Relaxed structures from a DFT study of interstitial B in MoS2 (P63/mmc)

They can include metastable forms and reference structures, such as a clean host or a free molecule. Learned potentials proposed many of the starting structures, and made any amorphous part.

A periodic cell (BMo18S36, charge +2, net moment 1 μB), relaxed in HSE06 with forces of up to 0.16 eV/Å left:
55
Lattice="9.5196 0 0 4.7598 8.2442 0 0 0 12.4361" pbc="T T T"
B 3.177 1.836 0.747
S 1.612 0.93 1.423
S 4.735 0.924 1.418
S 3.169 3.643 1.416
S 7.935 0.927 1.527
S 6.368 3.677 1.501
S 9.494 3.68 1.496
S 4.769 6.412 1.526
S 7.934 6.382 1.495
S 11.099 6.411 1.521
Mo 6.337 1.859 3.034
Mo 9.521 1.867 3.038
Mo 4.779 4.558 3.034
Mo 7.926 4.574 3.047
Mo 11.074 4.556 3.038
Mo 6.38 7.309 3.04
Mo 9.481 7.309 3.041
Mo 12.688 7.324 3.043
Mo 3.176 1.839 3.118
S 1.579 0.911 4.588
S 4.772 0.906 4.589
S 7.934 0.931 4.57
S 3.172 3.684 4.589
S 6.337 3.659 4.589
S 9.521 3.666 4.593
S 4.774 6.406 4.571
S 7.934 6.409 4.596
S 11.088 6.402 4.572
S 7.933 4.58 7.843
S 12.692 7.327 7.845
S 3.173 1.831 7.896
S 6.336 1.823 7.855
S 9.53 1.825 7.855
S 4.748 4.574 7.855
S 11.117 4.577 7.855
S 6.345 7.338 7.855
S 9.522 7.338 7.855
Mo 1.581 0.913 9.413
Mo 4.773 0.911 9.414
Mo 7.937 0.918 9.383
Mo 3.176 3.679 9.413
Mo 6.349 3.667 9.379
Mo 9.525 3.667 9.38
Mo 4.763 6.415 9.383
Mo 7.938 6.416 9.38
Mo 11.112 6.416 9.384
S 6.364 1.838 10.919
S 9.502 1.838 10.918
S 4.774 4.591 10.919
S 7.933 4.579 10.906
S 11.091 4.592 10.922
S 6.344 7.308 10.918
S 9.522 7.307 10.922
S 12.694 7.327 10.914
S 3.174 1.832 10.96

A periodic cell (BMo18S36, net moment 1 μB), relaxed in HSE06 with forces of up to 0.13 eV/Å left:
55
Lattice="9.5196 0 0 4.7598 8.2442 0 0 0 12.4361" pbc="T T T"
S 1.585 0.912 1.505
S 4.758 0.907 1.514
S 7.931 0.908 1.505
S 3.19 3.648 1.495
S 6.328 3.646 1.495
S 9.518 3.667 1.47
S 4.759 6.402 1.513
S 7.925 6.428 1.491
S 11.113 6.426 1.492
Mo 3.166 1.821 3.042
Mo 6.343 1.819 3.042
Mo 9.513 1.835 3.023
Mo 4.756 4.565 3.04
Mo 7.913 4.588 2.995
Mo 11.117 4.586 2.997
Mo 6.339 7.323 3.04
Mo 9.515 7.315 3.038
Mo 12.692 7.32 3.04
S 9.516 3.729 4.469
S 1.577 0.918 4.572
S 4.759 0.904 4.576
S 7.939 0.914 4.571
S 3.165 3.661 4.567
S 6.356 3.66 4.566
S 4.76 6.401 4.577
S 7.925 6.401 4.564
S 11.111 6.398 4.565
S 9.533 2.503 6.937
S 3.141 1.796 7.916
S 6.372 1.797 7.915
S 4.758 4.583 7.878
S 7.867 4.627 7.853
S 11.165 4.623 7.86
S 6.332 7.348 7.907
S 9.521 7.34 7.886
S 12.711 7.352 7.912
B 9.529 1.47 8.241
Mo 9.522 3.633 9.294
Mo 4.761 0.916 9.439
Mo 3.18 3.656 9.402
Mo 6.345 3.656 9.401
Mo 4.766 6.401 9.442
Mo 7.936 6.41 9.419
Mo 11.111 6.413 9.417
Mo 1.615 0.851 9.522
Mo 7.915 0.86 9.521
S 7.968 4.539 10.891
S 11.068 4.538 10.892
S 4.761 4.556 10.944
S 3.199 1.853 10.987
S 6.319 1.852 10.986
S 9.523 1.851 10.962
S 6.359 7.257 11.005
S 9.521 7.313 10.954
S 12.683 7.265 11.002

A periodic cell (BMo18S36, charge -1), relaxed in HSE06:
55
Lattice="9.5196 0 0 4.7598 8.2442 0 0 0 12.4361" pbc="T T T"
S 1.586 0.913 1.503
S 4.757 0.909 1.514
S 7.931 0.91 1.502
S 3.189 3.648 1.496
S 6.332 3.647 1.497
S 9.519 3.667 1.471
S 4.759 6.4 1.512
S 7.926 6.426 1.491
S 11.109 6.425 1.49
Mo 3.164 1.822 3.044
Mo 6.344 1.819 3.043
Mo 9.514 1.835 3.025
Mo 4.757 4.565 3.041
Mo 7.917 4.587 2.999
Mo 11.115 4.586 2.998
Mo 6.341 7.324 3.037
Mo 9.514 7.316 3.038
Mo 12.69 7.32 3.036
S 9.519 3.725 4.479
S 1.575 0.914 4.572
S 4.758 0.905 4.578
S 7.939 0.91 4.569
S 3.163 3.662 4.569
S 6.359 3.659 4.569
S 4.76 6.402 4.576
S 7.926 6.402 4.565
S 11.109 6.399 4.566
S 9.525 2.474 6.898
S 3.125 1.798 7.913
S 6.388 1.793 7.913
S 4.761 4.579 7.872
S 7.881 4.624 7.853
S 11.159 4.632 7.859
S 9.518 7.337 7.894
S 6.332 7.357 7.913
S 12.711 7.361 7.91
B 9.522 1.483 8.276
Mo 9.525 3.63 9.288
Mo 4.759 0.923 9.437
Mo 3.181 3.66 9.396
Mo 6.349 3.653 9.396
Mo 4.764 6.397 9.434
Mo 7.927 6.405 9.423
Mo 11.12 6.413 9.421
Mo 1.62 0.855 9.534
Mo 7.908 0.862 9.537
S 7.968 4.535 10.888
S 11.073 4.539 10.89
S 4.763 4.555 10.934
S 9.518 7.315 10.948
S 3.204 1.867 10.986
S 6.31 1.861 10.987
S 9.524 1.856 10.966
S 6.352 7.245 11.001
S 12.693 7.253 11.004

A periodic cell (BMo18S36, charge -2, net moment 1 μB), relaxed in HSE06 with forces of up to 0.15 eV/Å left:
55
Lattice="9.5196 0 0 4.7598 8.2442 0 0 0 12.4361" pbc="T T T"
S 1.593 0.909 1.474
S 4.755 0.906 1.49
S 7.925 0.906 1.473
S 3.183 3.654 1.484
S 6.339 3.652 1.483
S 9.52 3.667 1.463
S 4.759 6.396 1.487
S 7.933 6.414 1.474
S 11.099 6.413 1.474
Mo 3.167 1.821 3.018
Mo 6.342 1.817 3.016
Mo 9.514 1.824 3
Mo 4.758 4.564 3.022
Mo 7.926 4.582 2.995
Mo 11.108 4.58 2.995
Mo 6.348 7.317 3.006
Mo 9.513 7.316 3.023
Mo 12.683 7.315 3.005
S 1.587 0.896 4.529
S 7.927 0.895 4.527
S 9.52 3.701 4.495
S 4.758 0.906 4.561
S 3.165 3.659 4.557
S 6.358 3.653 4.555
S 4.758 6.406 4.553
S 7.926 6.402 4.552
S 11.108 6.402 4.553
S 9.527 2.035 6.62
S 3.123 1.817 7.922
S 6.395 1.815 7.922
S 4.761 4.582 7.892
S 7.949 4.563 7.911
S 11.09 4.567 7.912
S 9.516 7.329 7.91
S 6.339 7.377 7.931
S 12.704 7.381 7.924
B 9.519 1.725 8.289
Mo 4.762 0.928 9.441
Mo 3.181 3.667 9.425
Mo 6.348 3.662 9.427
Mo 4.763 6.415 9.434
Mo 7.929 6.41 9.445
Mo 11.117 6.415 9.441
Mo 1.607 0.913 9.539
Mo 7.924 0.915 9.539
Mo 9.524 3.662 9.482
S 9.522 1.841 11.045
S 3.209 1.865 10.996
S 6.31 1.86 10.997
S 4.761 4.579 10.951
S 7.914 4.58 10.975
S 11.127 4.585 10.974
S 6.341 7.282 10.996
S 9.52 7.328 10.955
S 12.698 7.285 10.997

A periodic cell (BMo18S36, charge -3), relaxed in HSE06 with forces of up to 0.20 eV/Å left:
55
Lattice="9.5196 0 0 4.7598 8.2442 0 0 0 12.4361" pbc="T T T"
S 1.594 0.906 1.469
S 4.757 0.902 1.478
S 7.925 0.903 1.47
S 3.173 3.661 1.487
S 6.346 3.658 1.488
S 9.521 3.664 1.469
S 4.759 6.402 1.489
S 7.934 6.403 1.479
S 11.098 6.404 1.481
Mo 3.171 1.819 3.006
Mo 6.341 1.813 3.008
Mo 9.516 1.82 3.003
Mo 4.755 4.567 3.018
Mo 7.94 4.576 3.007
Mo 11.094 4.572 3.01
Mo 6.353 7.319 3.006
Mo 9.512 7.316 3.021
Mo 12.68 7.318 3.009
S 1.605 0.898 4.524
S 7.92 0.9 4.527
S 9.519 3.672 4.533
S 4.758 0.905 4.56
S 6.354 3.648 4.554
S 3.167 3.653 4.557
S 4.757 6.411 4.553
S 7.928 6.401 4.558
S 11.1 6.405 4.561
S 9.532 1.839 6.565
S 3.12 1.822 7.919
S 6.399 1.82 7.916
S 11.066 4.548 7.922
S 4.762 4.588 7.888
S 7.972 4.55 7.922
S 9.515 7.33 7.909
S 6.333 7.387 7.922
S 12.707 7.386 7.915
B 9.516 1.841 8.29
Mo 4.764 0.932 9.437
Mo 3.184 3.675 9.423
Mo 6.348 3.672 9.425
Mo 4.762 6.421 9.428
Mo 7.924 6.415 9.444
Mo 11.12 6.418 9.437
Mo 1.592 0.924 9.531
Mo 7.938 0.924 9.526
Mo 9.52 3.679 9.531
S 4.761 4.586 10.949
S 3.209 1.866 10.986
S 6.315 1.861 10.988
S 7.889 4.597 10.986
S 11.152 4.599 10.985
S 6.337 7.295 10.988
S 9.521 7.332 10.95
S 12.699 7.295 10.989
S 9.519 1.839 11.056

A periodic cell (BMo18S36, charge +1, net moment 2 μB), relaxed in HSE06 with forces of up to 0.28 eV/Å left:
55
Lattice="9.5196 0 0 4.7598 8.2442 0 0 0 12.4361" pbc="T T T"
B 3.221 1.893 1.082
S 4.769 0.904 1.436
S 3.165 3.727 1.378
S 9.499 3.674 1.547
S 7.933 6.388 1.548
S 11.103 6.412 1.548
S 7.934 0.919 1.567
S 1.643 0.953 1.553
S 6.35 3.665 1.552
S 4.765 6.416 1.565
Mo 6.336 1.836 3.085
Mo 9.505 1.861 3.091
Mo 4.755 4.565 3.079
Mo 7.923 4.572 3.088
Mo 11.083 4.566 3.086
Mo 6.369 7.295 3.096
Mo 9.495 7.301 3.097
Mo 12.687 7.323 3.085
Mo 3.19 1.841 3.29
S 7.927 0.917 4.622
S 6.334 3.657 4.624
S 9.512 3.664 4.632
S 4.759 6.4 4.621
S 7.93 6.397 4.638
S 11.094 6.398 4.623
S 1.543 0.887 4.669
S 4.802 0.873 4.674
S 3.164 3.715 4.671
S 3.173 1.831 7.797
S 6.346 1.828 7.791
S 9.519 1.829 7.79
S 4.758 4.579 7.79
S 7.932 4.579 7.788
S 11.105 4.58 7.791
S 6.345 7.327 7.79
S 9.52 7.326 7.791
S 12.691 7.326 7.79
Mo 1.585 0.915 9.326
Mo 4.768 0.914 9.327
Mo 7.937 0.917 9.325
Mo 3.175 3.672 9.327
Mo 6.349 3.665 9.322
Mo 9.522 3.665 9.323
Mo 4.763 6.415 9.324
Mo 7.936 6.414 9.323
Mo 11.11 6.414 9.326
S 3.173 1.831 10.85
S 6.351 1.832 10.858
S 9.516 1.831 10.859
S 4.765 4.581 10.856
S 7.932 4.577 10.855
S 11.099 4.581 10.857
S 6.345 7.322 10.859
S 9.518 7.32 10.858
S 12.694 7.327 10.859

A periodic cell (BMo18S36, charge +1), relaxed in HSE06 with forces of up to 0.11 eV/Å left:
55
Lattice="9.5196 0 0 4.7598 8.2442 0 0 0 12.4361" pbc="T T T"
B 3.174 1.833 1.17
S 1.583 0.913 1.471
S 4.755 0.914 1.476
S 3.17 3.659 1.468
S 7.935 0.93 1.593
S 6.368 3.676 1.572
S 9.496 3.677 1.566
S 4.772 6.41 1.593
S 7.932 6.388 1.566
S 11.098 6.409 1.59
Mo 6.339 1.86 3.118
Mo 9.518 1.868 3.122
Mo 4.78 4.559 3.116
Mo 7.931 4.579 3.119
Mo 11.074 4.556 3.119
Mo 6.379 7.306 3.123
Mo 9.482 7.31 3.123
Mo 12.689 7.325 3.105
Mo 3.178 1.84 3.264
S 7.934 0.922 4.644
S 4.767 6.408 4.643
S 11.092 6.403 4.642
S 1.56 0.901 4.689
S 4.791 0.895 4.694
S 3.171 3.707 4.692
S 6.343 3.664 4.66
S 9.519 3.669 4.664
S 7.935 6.408 4.667
S 3.173 1.831 7.755
S 6.353 1.833 7.766
S 9.514 1.833 7.765
S 4.765 4.584 7.765
S 7.933 4.58 7.769
S 11.102 4.584 7.765
S 6.345 7.322 7.764
S 9.521 7.322 7.765
S 12.693 7.327 7.77
Mo 1.587 0.917 9.288
Mo 4.766 0.917 9.289
Mo 7.938 0.917 9.304
Mo 3.177 3.671 9.288
Mo 6.351 3.667 9.302
Mo 9.524 3.667 9.301
Mo 4.763 6.415 9.303
Mo 7.937 6.415 9.301
Mo 11.111 6.415 9.303
S 3.173 1.831 10.796
S 6.344 1.83 10.833
S 9.523 1.831 10.833
S 4.757 4.577 10.833
S 7.934 4.58 10.834
S 11.109 4.577 10.833
S 6.347 7.33 10.832
S 9.519 7.33 10.833
S 12.693 7.327 10.838

A periodic cell (BMo18S36, charge -1, net moment 2 μB), relaxed in HSE06:
55
Lattice="9.5196 0 0 4.7598 8.2442 0 0 0 12.4361" pbc="T T T"
S 1.593 0.904 1.472
S 4.759 0.9 1.479
S 7.925 0.903 1.476
S 3.18 3.661 1.482
S 6.337 3.658 1.482
S 9.519 3.664 1.472
S 4.756 6.396 1.483
S 7.936 6.406 1.478
S 11.098 6.407 1.48
Mo 3.18 1.825 3.005
Mo 6.335 1.824 3.008
Mo 9.517 1.821 2.999
Mo 4.758 4.57 3.026
Mo 7.924 4.578 3.004
Mo 11.11 4.577 3.006
Mo 6.347 7.307 3.004
Mo 9.516 7.317 3.026
Mo 12.687 7.308 3.01
S 1.612 0.89 4.502
S 7.912 0.896 4.514
S 9.517 3.688 4.506
S 4.758 0.91 4.558
S 3.17 3.654 4.56
S 6.348 3.653 4.56
S 4.759 6.406 4.559
S 7.927 6.4 4.557
S 11.106 6.401 4.559
S 9.56 1.851 6.621
S 3.142 1.826 7.917
S 6.381 1.825 7.92
S 4.761 4.587 7.892
S 7.957 4.566 7.918
S 11.081 4.566 7.917
S 9.519 7.334 7.901
S 6.341 7.364 7.918
S 12.7 7.37 7.92
B 9.497 1.827 8.282
Mo 4.762 0.926 9.441
Mo 3.175 3.671 9.429
Mo 6.349 3.67 9.433
Mo 4.761 6.423 9.433
Mo 7.932 6.419 9.443
Mo 11.111 6.42 9.441
Mo 1.597 0.915 9.512
Mo 7.925 0.918 9.52
Mo 9.519 3.685 9.512
S 9.522 1.839 11.041
S 3.196 1.854 10.99
S 6.32 1.854 10.995
S 4.761 4.586 10.957
S 7.906 4.597 10.991
S 11.133 4.596 10.989
S 6.344 7.306 10.992
S 9.521 7.335 10.963
S 12.695 7.303 10.995

A periodic cell (BMo18S36, charge +3), relaxed in DD-RSH-CAM:
55
Lattice="9.5196 0 0 4.7598 8.2442 0 0 0 12.4361" pbc="T T T"
B 12.726 7.352 0.592
S 7.957 0.927 1.373
S 4.775 6.434 1.378
S 11.155 6.443 1.391
S 1.638 0.951 1.463
S 4.766 0.954 1.461
S 3.205 3.657 1.46
S 6.37 3.683 1.477
S 9.555 3.683 1.487
S 7.963 6.441 1.489
Mo 3.197 1.848 3.007
Mo 6.349 1.829 2.989
Mo 9.565 1.829 2.985
Mo 4.755 4.587 2.99
Mo 7.956 4.596 3.01
Mo 11.164 4.59 2.989
Mo 12.721 7.348 3.034
Mo 6.363 7.373 2.985
Mo 9.556 7.376 2.988
S 1.605 0.931 4.549
S 7.963 0.938 4.528
S 6.357 3.673 4.533
S 9.567 3.675 4.529
S 4.789 6.432 4.528
S 11.14 6.435 4.531
S 7.963 6.453 4.528
S 4.795 0.934 4.553
S 3.203 3.688 4.555
S 3.201 1.845 7.857
S 6.394 1.839 7.876
S 9.524 1.834 7.875
S 4.791 4.612 7.877
S 7.959 4.591 7.857
S 11.133 4.614 7.878
S 6.352 7.326 7.876
S 9.567 7.328 7.878
S 12.72 7.34 7.96
Mo 1.615 0.93 9.392
Mo 4.796 0.932 9.396
Mo 3.206 3.684 9.397
Mo 6.38 3.681 9.399
Mo 9.551 3.68 9.399
Mo 7.964 6.428 9.399
Mo 7.962 0.956 9.457
Mo 4.81 6.413 9.459
Mo 11.121 6.418 9.46
S 3.199 1.842 10.917
S 6.348 1.867 10.944
S 9.571 1.865 10.937
S 4.794 4.557 10.944
S 7.961 4.592 10.928
S 11.127 4.559 10.938
S 6.404 7.35 10.936
S 9.516 7.35 10.937
S 12.724 7.345 11.041

A periodic cell (BMo18S36, charge +2, net moment 1 μB), relaxed in DD-RSH-CAM with forces of up to 0.13 eV/Å left:
55
Lattice="9.5196 0 0 4.7598 8.2442 0 0 0 12.4361" pbc="T T T"
B 3.178 1.836 0.747
S 1.612 0.93 1.424
S 4.736 0.923 1.418
S 3.168 3.645 1.416
S 7.935 0.927 1.527
S 6.368 3.677 1.5
S 9.495 3.68 1.496
S 4.77 6.412 1.526
S 7.934 6.382 1.495
S 11.099 6.411 1.52
Mo 6.337 1.859 3.034
Mo 9.522 1.867 3.038
Mo 4.779 4.558 3.034
Mo 7.926 4.575 3.047
Mo 11.074 4.556 3.038
Mo 6.38 7.309 3.04
Mo 9.481 7.309 3.041
Mo 12.688 7.324 3.043
Mo 3.176 1.839 3.119
S 1.578 0.911 4.588
S 4.772 0.906 4.589
S 7.934 0.931 4.57
S 3.172 3.684 4.589
S 6.337 3.66 4.589
S 9.521 3.666 4.593
S 4.774 6.406 4.571
S 7.934 6.41 4.595
S 11.088 6.402 4.572
S 7.933 4.58 7.844
S 12.692 7.326 7.845
S 3.173 1.831 7.896
S 6.336 1.823 7.856
S 9.529 1.825 7.856
S 4.748 4.574 7.855
S 11.117 4.577 7.855
S 6.345 7.338 7.855
S 9.522 7.338 7.856
Mo 1.581 0.913 9.413
Mo 4.773 0.911 9.414
Mo 7.938 0.918 9.383
Mo 3.176 3.679 9.413
Mo 6.349 3.667 9.379
Mo 9.526 3.667 9.38
Mo 4.763 6.416 9.383
Mo 7.938 6.416 9.38
Mo 11.112 6.417 9.384
S 6.364 1.837 10.918
S 9.502 1.838 10.918
S 4.774 4.591 10.919
S 7.933 4.578 10.905
S 11.091 4.592 10.922
S 6.343 7.308 10.918
S 9.522 7.307 10.922
S 12.693 7.327 10.914
S 3.174 1.832 10.958

A periodic cell (BMo18S36, net moment 1 μB), relaxed in DD-RSH-CAM with forces of up to 0.10 eV/Å left:
55
Lattice="9.5196 0 0 4.7598 8.2442 0 0 0 12.4361" pbc="T T T"
S 1.586 0.912 1.505
S 4.758 0.907 1.514
S 7.931 0.908 1.505
S 3.19 3.648 1.495
S 6.328 3.646 1.495
S 9.518 3.668 1.469
S 4.759 6.402 1.513
S 7.925 6.429 1.491
S 11.113 6.426 1.492
Mo 3.166 1.821 3.042
Mo 6.343 1.819 3.042
Mo 9.513 1.835 3.023
Mo 4.756 4.565 3.04
Mo 7.913 4.588 2.995
Mo 11.117 4.586 2.996
Mo 6.339 7.323 3.04
Mo 9.515 7.315 3.038
Mo 12.692 7.32 3.04
S 9.516 3.729 4.468
S 1.577 0.918 4.571
S 4.759 0.904 4.575
S 7.939 0.914 4.57
S 3.165 3.661 4.566
S 6.356 3.66 4.566
S 4.761 6.401 4.576
S 7.925 6.401 4.564
S 11.111 6.398 4.564
S 9.533 2.505 6.935
S 3.141 1.795 7.917
S 6.373 1.797 7.916
S 4.758 4.582 7.879
S 7.867 4.627 7.853
S 11.165 4.622 7.861
S 6.332 7.348 7.907
S 9.521 7.34 7.887
S 12.711 7.352 7.913
B 9.529 1.471 8.24
Mo 9.521 3.634 9.294
Mo 4.761 0.917 9.44
Mo 3.18 3.655 9.402
Mo 6.346 3.656 9.401
Mo 4.766 6.4 9.442
Mo 7.937 6.41 9.42
Mo 11.111 6.413 9.418
Mo 1.616 0.85 9.524
Mo 7.915 0.86 9.523
S 7.968 4.538 10.891
S 11.068 4.538 10.892
S 4.761 4.555 10.944
S 3.199 1.853 10.988
S 6.319 1.852 10.986
S 9.523 1.851 10.961
S 6.359 7.256 11.005
S 9.52 7.313 10.954
S 12.683 7.264 11.002

A periodic cell (BMo18S36, charge -1), relaxed in DD-RSH-CAM with forces of up to 0.13 eV/Å left:
55
Lattice="9.5196 0 0 4.7598 8.2442 0 0 0 12.4361" pbc="T T T"
S 1.587 0.913 1.503
S 4.757 0.909 1.515
S 7.931 0.91 1.502
S 3.189 3.649 1.496
S 6.332 3.647 1.497
S 9.519 3.667 1.47
S 4.759 6.401 1.512
S 7.927 6.426 1.491
S 11.109 6.425 1.49
Mo 3.164 1.822 3.044
Mo 6.344 1.819 3.043
Mo 9.513 1.835 3.024
Mo 4.757 4.565 3.04
Mo 7.917 4.588 2.998
Mo 11.114 4.586 2.997
Mo 6.341 7.324 3.037
Mo 9.514 7.316 3.038
Mo 12.69 7.32 3.036
S 9.52 3.724 4.479
S 1.575 0.914 4.571
S 4.758 0.905 4.578
S 7.939 0.91 4.569
S 3.163 3.662 4.569
S 6.359 3.659 4.569
S 4.76 6.402 4.575
S 7.926 6.402 4.565
S 11.11 6.399 4.565
S 9.525 2.475 6.896
S 3.124 1.798 7.914
S 6.388 1.792 7.915
S 4.761 4.579 7.873
S 7.881 4.623 7.853
S 11.158 4.632 7.859
S 9.518 7.337 7.895
S 6.332 7.357 7.913
S 12.711 7.361 7.911
B 9.522 1.483 8.274
Mo 9.525 3.631 9.288
Mo 4.759 0.923 9.438
Mo 3.181 3.66 9.396
Mo 6.349 3.653 9.396
Mo 4.765 6.397 9.434
Mo 7.927 6.405 9.423
Mo 11.12 6.413 9.422
Mo 1.62 0.855 9.535
Mo 7.908 0.862 9.538
S 7.968 4.535 10.888
S 11.072 4.538 10.89
S 4.763 4.555 10.934
S 9.518 7.315 10.948
S 3.204 1.867 10.986
S 6.31 1.861 10.988
S 9.524 1.856 10.964
S 6.352 7.244 11.002
S 12.693 7.252 11.004

A periodic cell (BMo18S36, charge -2, net moment 1 μB), relaxed in DD-RSH-CAM with forces of up to 0.19 eV/Å left:
55
Lattice="9.5196 0 0 4.7598 8.2442 0 0 0 12.4361" pbc="T T T"
S 1.594 0.909 1.474
S 4.755 0.906 1.489
S 7.925 0.906 1.472
S 3.183 3.654 1.484
S 6.339 3.652 1.484
S 9.52 3.667 1.463
S 4.759 6.397 1.487
S 7.933 6.414 1.474
S 11.099 6.414 1.474
Mo 3.167 1.821 3.018
Mo 6.342 1.816 3.016
Mo 9.514 1.824 2.998
Mo 4.758 4.564 3.022
Mo 7.926 4.582 2.995
Mo 11.108 4.58 2.994
Mo 6.349 7.317 3.006
Mo 9.513 7.315 3.023
Mo 12.683 7.315 3.005
S 1.587 0.897 4.529
S 7.928 0.896 4.527
S 9.52 3.7 4.494
S 4.758 0.906 4.561
S 3.165 3.66 4.556
S 6.358 3.653 4.555
S 4.758 6.406 4.552
S 7.926 6.402 4.551
S 11.108 6.402 4.552
S 9.527 2.034 6.617
S 3.123 1.817 7.922
S 6.395 1.814 7.923
S 4.761 4.583 7.893
S 7.949 4.563 7.913
S 11.09 4.566 7.913
S 9.516 7.328 7.911
S 6.339 7.377 7.932
S 12.703 7.381 7.925
B 9.518 1.724 8.287
Mo 4.762 0.928 9.441
Mo 3.182 3.667 9.425
Mo 6.347 3.662 9.427
Mo 4.763 6.415 9.434
Mo 7.929 6.41 9.446
Mo 11.117 6.415 9.441
Mo 1.608 0.914 9.539
Mo 7.923 0.915 9.539
Mo 9.524 3.663 9.484
S 9.522 1.841 11.044
S 3.209 1.865 10.996
S 6.31 1.86 10.997
S 4.761 4.579 10.95
S 7.913 4.58 10.975
S 11.127 4.585 10.975
S 6.341 7.282 10.996
S 9.52 7.328 10.955
S 12.698 7.285 10.997

A periodic cell (BMo18S36, charge -3), relaxed in DD-RSH-CAM with forces of up to 0.25 eV/Å left:
55
Lattice="9.5196 0 0 4.7598 8.2442 0 0 0 12.4361" pbc="T T T"
S 1.595 0.906 1.468
S 4.757 0.902 1.478
S 7.925 0.903 1.469
S 3.172 3.661 1.487
S 6.346 3.659 1.488
S 9.521 3.664 1.468
S 4.759 6.403 1.49
S 7.933 6.403 1.479
S 11.098 6.405 1.481
Mo 3.171 1.819 3.006
Mo 6.341 1.813 3.007
Mo 9.517 1.82 3.001
Mo 4.755 4.566 3.017
Mo 7.941 4.576 3.007
Mo 11.093 4.573 3.009
Mo 6.353 7.32 3.006
Mo 9.512 7.315 3.021
Mo 12.68 7.319 3.008
S 1.604 0.899 4.523
S 7.921 0.901 4.526
S 9.519 3.671 4.533
S 4.758 0.904 4.56
S 6.355 3.647 4.553
S 3.166 3.653 4.556
S 4.757 6.411 4.552
S 7.929 6.401 4.557
S 11.1 6.406 4.56
S 9.532 1.839 6.565
S 3.12 1.822 7.92
S 6.399 1.82 7.917
S 11.066 4.548 7.923
S 4.762 4.588 7.889
S 7.972 4.55 7.923
S 9.514 7.33 7.911
S 6.333 7.387 7.923
S 12.707 7.386 7.917
B 9.516 1.841 8.29
Mo 4.764 0.933 9.438
Mo 3.185 3.675 9.423
Mo 6.348 3.672 9.426
Mo 4.762 6.421 9.428
Mo 7.924 6.414 9.445
Mo 11.12 6.418 9.438
Mo 1.593 0.924 9.532
Mo 7.938 0.923 9.527
Mo 9.52 3.68 9.533
S 4.761 4.585 10.949
S 9.521 7.331 10.95
S 3.209 1.866 10.987
S 6.314 1.861 10.988
S 7.888 4.597 10.987
S 11.152 4.598 10.985
S 6.337 7.295 10.988
S 12.699 7.295 10.989
S 9.519 1.839 11.055

A periodic cell (BMo18S36, charge +1, net moment 2 μB), relaxed in DD-RSH-CAM with forces of up to 0.25 eV/Å left:
55
Lattice="9.5196 0 0 4.7598 8.2442 0 0 0 12.4361" pbc="T T T"
B 3.22 1.893 1.081
S 4.77 0.904 1.436
S 3.165 3.729 1.377
S 9.499 3.674 1.546
S 7.933 6.388 1.548
S 11.103 6.412 1.548
S 7.934 0.92 1.567
S 1.642 0.952 1.554
S 6.351 3.666 1.551
S 4.765 6.415 1.565
Mo 6.336 1.838 3.084
Mo 9.504 1.861 3.091
Mo 4.756 4.564 3.079
Mo 7.924 4.572 3.087
Mo 11.082 4.565 3.086
Mo 6.368 7.295 3.097
Mo 9.494 7.301 3.097
Mo 12.686 7.322 3.085
Mo 3.189 1.84 3.293
S 7.927 0.917 4.622
S 6.335 3.657 4.624
S 9.512 3.665 4.632
S 4.759 6.4 4.621
S 7.931 6.397 4.637
S 11.094 6.398 4.622
S 1.541 0.886 4.67
S 4.803 0.873 4.674
S 3.164 3.716 4.67
S 3.173 1.831 7.798
S 6.346 1.828 7.791
S 9.519 1.829 7.791
S 4.758 4.579 7.791
S 7.932 4.579 7.788
S 11.105 4.58 7.791
S 6.345 7.327 7.791
S 9.52 7.326 7.792
S 12.691 7.326 7.79
Mo 1.585 0.915 9.327
Mo 4.768 0.914 9.328
Mo 7.937 0.917 9.325
Mo 3.176 3.672 9.327
Mo 6.349 3.665 9.322
Mo 9.522 3.665 9.323
Mo 4.763 6.415 9.324
Mo 7.936 6.414 9.323
Mo 11.11 6.414 9.326
S 3.173 1.831 10.849
S 6.351 1.832 10.857
S 9.515 1.831 10.859
S 4.765 4.581 10.856
S 7.931 4.577 10.854
S 11.099 4.581 10.857
S 6.345 7.322 10.859
S 9.518 7.32 10.858
S 12.694 7.326 10.858

A periodic cell (BMo18S36, charge +1), relaxed in DD-RSH-CAM with forces of up to 0.26 eV/Å left:
55
Lattice="9.5196 0 0 4.7598 8.2442 0 0 0 12.4361" pbc="T T T"
B 3.178 1.839 1.13
S 3.169 3.667 1.447
S 1.583 0.913 1.484
S 4.758 0.913 1.469
S 7.934 0.931 1.589
S 6.369 3.678 1.567
S 9.497 3.677 1.561
S 4.772 6.407 1.589
S 7.932 6.388 1.561
S 11.095 6.409 1.588
Mo 6.342 1.863 3.115
Mo 9.518 1.869 3.119
Mo 4.783 4.559 3.113
Mo 7.93 4.579 3.114
Mo 11.073 4.556 3.114
Mo 6.379 7.308 3.119
Mo 9.48 7.311 3.118
Mo 12.688 7.324 3.1
Mo 3.175 1.83 3.237
S 7.934 0.922 4.64
S 4.767 6.408 4.64
S 11.091 6.402 4.636
S 1.56 0.903 4.682
S 4.79 0.9 4.682
S 3.173 3.695 4.677
S 6.342 3.665 4.656
S 9.52 3.669 4.659
S 7.934 6.409 4.663
S 3.173 1.831 7.761
S 6.352 1.833 7.774
S 9.515 1.832 7.773
S 4.765 4.583 7.773
S 7.933 4.58 7.777
S 11.102 4.583 7.773
S 6.344 7.322 7.772
S 9.521 7.322 7.773
S 12.693 7.327 7.778
Mo 1.588 0.917 9.295
Mo 4.765 0.918 9.296
Mo 7.938 0.917 9.311
Mo 3.177 3.669 9.295
Mo 6.351 3.667 9.31
Mo 9.524 3.667 9.309
Mo 4.762 6.415 9.311
Mo 7.937 6.415 9.308
Mo 11.111 6.415 9.311
S 3.172 1.831 10.803
S 6.344 1.83 10.841
S 9.523 1.83 10.84
S 4.756 4.577 10.84
S 7.935 4.58 10.841
S 11.11 4.577 10.84
S 6.346 7.33 10.839
S 9.519 7.33 10.84
S 12.692 7.327 10.845
